MS-PBEl gives VZnAlGa in Pmm2 (4 + 4 superlattice) a calculated band gap of 0.0 eV.
PBEsol gives Ti<sub>2</sub>AgAu in Pmm2 ((3,3) superlattice) a density of states within about 0.4 eV of the Fermi level of 1.149 states/eV per atom, a spin polarisation near the Fermi level of 3.74 % and a largest spin moment on one atom of 0.444 μB.
HSE06 predicts that BaMg2AuZn in I4mm has a calculated band gap of 0.0 eV.
PET-OMat-S (machine-learned potential) predicts that CaCe<sub>3</sub>Se<sub>4</sub> in Cmmm has a volume of 26 Å³/atom.
r2SCAN gives Hf<sub>2</sub>IrPdSi<sub>2</sub> in Pmc2<sub>1</sub> ((1,1) superlattice) a density of 12.44 g/cm³, a mean distance to the nearest neighbour of 2.546 Å, a lattice constant a of 3.876 Å, a lattice constant b of 7.502 Å, a lattice constant c of 6.532 Å and a mean distance from Pd to its 12 nearest neighbours of 2.814 Å.
TPSS predicts that ZrPdPtGe<sub>2</sub> in I-4m2 has a density of states within about 0.4 eV of the Fermi level of 0.564 states/eV per atom.
PBEsol gives Ti<sub>2</sub>Ta<sub>2</sub>GeSi in P4mm a density of states within about 0.4 eV of the Fermi level of 0.599 states/eV per atom.
PET-OMat-S (machine-learned potential) predicts that IrCd<sub>4</sub> in Ccce has a formation energy of 0.1 eV/atom.
When ZnGeAs2 (I-42d) is measured, the density is 5.32 g/cm³ (chalcopyrite) and a = 5.67, c = 11.14 Å (chalcopyrite). HSE06 predicts that chalcopyrite zinc germanium diarsenide has a density of 5.261 g/cm³, a mean distance to the nearest neighbour of 2.446 Å, a lattice constant a of 5.695 Å, a lattice constant c of 11.21 Å and a mean distance from Ge to its 4 nearest neighbours of 2.439 Å.
MS1 gives MoNi<sub>3</sub>Cu<sub>4</sub> in P-4m2 a density of states within about 0.4 eV of the Fermi level of 0.838 states/eV per atom, a spin polarisation near the Fermi level of 11.42 % and a largest spin moment on one atom of 0.586 μB.
r2SCAN predicts that LaGdTa<sub>2</sub>O<sub>8</sub> in P2 ((1,1) superlattice) has a net magnetic moment of 0.6 μB/atom.
PET-MAD-S 1.6 (machine-learned potential) gives Au2In2Sb in P-3m1 an elastic constant C44 of 13.84 GPa, a Poisson's ratio (Hill average) of 0.423, a longitudinal speed of sound in a polycrystal of 2.809 km/s, a transverse speed of sound in a polycrystal of 1.028 km/s and an elastic Debye temperature of 120.8 K.
PBEsol gives NbAgIrCu in Pmmm a density of states within about 0.4 eV of the Fermi level of 0.817 states/eV per atom.
As measured, GdVO4 (I41/amd) has a volume of 13.63 Å³/atom (diffraction). r2SCAN predicts that gadolinium orthovanadate (GdVO<sub>4</sub>) in I4<sub>1</sub>/amd has a volume of 14 Å³/atom.
WC predicts that Eu<sub>2</sub>HFCl<sub>2</sub> in P-4m2 ((1,1) superlattice) has a largest spin moment on one atom of 6.789 μB.
When TiCr2 (P63/mmc) is measured, the volume is 14.05 Å³/atom (diffraction). PET-OMat-S (machine-learned potential) predicts that TiCr2 in Fd-3m has a volume of 13 Å³/atom.